## BaSrHfSnO6 [Pmmm], +0.8% strain applied along the [010] axis
r2SCAN+SOC results
calculated electronic band gap: 4.21 eV

## Ru2Ni2Cu [C2/m], (100)-plane biaxial strain: -2.4%, cell clamped out of plane
GGA-PBEsol results
calculated electronic band gap: 0.00 eV

## stishovite (SiO2) [P42/mnm]
HSE06@PBE results
calculated electronic band gap: 7.16 eV
measured: optical gap = 8.75 eV (single crystal, 290 K, optical absorption threshold)

## Ca2BiTaO6 [P21/c], at 8 GPa
GGA-PBEsol results
calculated electronic band gap: 0.00 eV